Task: estimate the MS2 result for ZnSr2Ba in P4mm.
Answer: average DOS within approximately ±0.2 eV of the Fermi level 1.068 states/eV per atom

Task: estimate the r2SCAN meta-GGA result for In2Tl2Br5Cl in P1.
Answer: formation enthalpy -1.08 eV per atom

In experiments on SrO2 (tetragonal, I4/mmm), the density is 4.71 g/cm³ (X-ray density).
Q: What does GGA-PBEsol give for SrO2 in Cmcm?
A: The calculated density is 3.889 g/cm^3, the mean nearest-neighbor separation is 1.817 Å, the cell length a is 5.158 Å, the b lattice parameter is 8.150 Å, the unit cell dimension c is 4.859 Å and the average Sr-site bond length (8 nearest neighbors) is 2.525 Å.

Q: What does r2SCAN meta-GGA give for CuZnSrGe2 in I-4m2?
A: The ρλ along the c-axis is 23.50 10⁻¹⁶ Ω m².

Measurements on PdSe2 (orthorhombic, Pbca) find a band gap of 0.4 eV (polycrystal, thermal gap, p-type).
Q: What does optPBE-vdW give for PdSe2 in Pbca (+1% uniaxial strain along [100])?
A: The theoretical band-gap energy is 0.00 eV.

Q: What does AM05 give for AlGa2Fe3 in P4/mmm?
A: The magnetization M is 0.34 μ_B/atom.

Task: estimate the GGA-PBEsol result for Zr2TaCN2 in I4mm.
Answer: mean atomic volume 11.6 Å^3/atom

Task: estimate the HSE06 hybrid DFT result for Al5PdY3 in P-62m.
Answer: theoretical band-gap energy 0.00 eV

Q: What does GGA-PBEsol give for Ti2Ge2O7 in C2/m?
A: The formation enthalpy is -2.20 eV per atom.

Task: estimate the MACE-MPA-0 (machine-learned potential) result for NaCaLaBr6 in P3 (remark: without LO-TO splitting).
Answer: ω_max(Γ) 142 cm-1

Q: What does DFT-LDA give for NaScTe2 in P-421m?
A: The formation enthalpy is -1.10 eV per atom.

Q: What does SevenNet-l3i5 (machine-learned potential) give for Cd4Ba2P2SbAs in I4mm (remark: without LO-TO splitting)?
A: The ω_max(Γ) is 251 cm-1.

In experiments on NbScBa2O6 (Fm-3m), a = 8.234 Å (X-ray powder diffraction).
Task: estimate the r2SCAN meta-GGA result for double perovskite NbScBa2O6.
Answer: calculated density 6.041 g/cm^3, mean nearest-neighbor separation 2.195 Å, cell length a 8.238 Å and average Sc-site bond length (6 nearest neighbors) 2.119 Å

Task: estimate the WC result for CoTi3 in Immm.
Answer: mean atomic volume 14.5 Å^3/atom

Task: estimate the DFT-LDA result for InAlPSb in P2221.
Answer: mean atomic volume 26.3 Å^3/atom

Q: What does HISS give for AlIn2N2Sb in P3m1?
A: The theoretical band-gap energy is 0.00 eV.

In the lab, unstrained SnS (Pnma) shows a band gap of 1.08 eV (300 K, optical absorption).
Q: What does HSE06 hybrid DFT give for α-SnS in Pnma (+2% biaxial strain in the (100) plane, other dimensions held)?
A: The theoretical band-gap energy is 1.73 eV.

Task: estimate the MACE-MPA-0 (machine-learned potential) result for CrGeF6 in R-3 (remark: doubtful: this method may have relaxed the cell to another structure than the given one; without LO-TO splitting).
Answer: ω_max(Γ) 599 cm-1

Q: What does GGA-PBEsol give for Ag3Pt2La in P6/mmm?
A: The mean atomic volume is 19.3 Å^3/atom.

Q: What does HSE06 hybrid DFT give for CuZr2Hf in P4/mmm?
A: The average DOS within approximately ±0.2 eV of the Fermi level is 0.578 states/eV per atom and the average Fermi velocity is 3.186 10⁵ m/s.

Task: estimate the r2SCAN meta-GGA result for FeCsF6 in R-3m (remark: without LO-TO splitting).
Answer: ω_max(Γ) 682 cm-1

Q: What does MACE-MPA-0 (machine-learned potential) give for C3Si2 in I41/amd (remark: without LO-TO splitting)?
A: The ω_max(Γ) is 780 cm-1.

In experiments on unstrained In2Au (Fm-3m), the volume is 22.91 Å³/atom (diffraction).
Task: estimate the r²SCAN+SOC result for blue gold (In2Au) (+0.5% biaxial strain in the (110) plane).
Answer: mean atomic volume 23.5 Å^3/atom

Task: estimate the BEEF-vdW result for PbCdTeO6 in P312.
Answer: reciprocal of the direction-averaged inverse hole effective mass 5.270 m_0, arithmetic mean of the Voigt and Reuss shear moduli 34.28 GPa, Young's modulus (Voigt–Reuss–Hill average) 91.25 GPa, stiffness matrix element C11 190.2 GPa and stiffness matrix element C12 104.8 GPa

Q: What does r2SCAN meta-GGA give for ZrRu2Si2 in I4/mmm (on the lattice of ZrNi2Si2)?
A: The mean nearest-neighbor separation is 2.379 Å and the average Ru-site bond length (4 nearest neighbors) is 2.279 Å.

Q: What does GGA-PBEsol give for InAu2Bi in Pmmn?
A: The average DOS within approximately ±0.2 eV of the Fermi level is 0.393 states/eV per atom, the arithmetic mean of the Voigt and Reuss shear moduli is 18.51 GPa, the Young's modulus (Voigt–Reuss–Hill average) is 51.94 GPa, the Poisson's ratio from the Hill-averaged bulk and shear moduli is 0.403, the vL (polycrystal) is 2.998 km/s and the S-wave velocity of the polycrystalline material is 1.208 km/s.

Task: estimate the PET-OMAD-S (machine-learned potential) result for GaAl2In3P6 in C2/m.
Answer: mean atomic volume 18.2 Å^3/atom

Q: What does HSE06 hybrid DFT give for GaIn2Y2N5 in R-3m (-2.25% biaxial strain in the (10-10) plane)?
A: The out-of-plane strain normal to (10-10) is 2.140 %.

Task: estimate the LAK result for MgSc2Cd in P4/mmm.
Answer: average DOS within approximately ±0.2 eV of the Fermi level 1.004 states/eV per atom and average Fermi velocity 2.753 10⁵ m/s

Task: estimate the GGA-PBEsol result for ordered Hg0.2Zn0.8Te in I-4m2 (remark: without LO-TO splitting).
Answer: ω_max(Γ) 194 cm-1

Q: What does TASK give for Cs2PdH6 in Fm-3m (at 3 GPa)?
A: The theoretical direct gap Eg,dir is 4.644 eV.

Task: estimate the PBEsol+SOC result for Ba2TiMnO6 in Fm-3m (remark: not the ground state).
Answer: largest on-site spin moment 2.606 μ_B and largest single-atom μ_orb (magnitude) 0.022 μ_B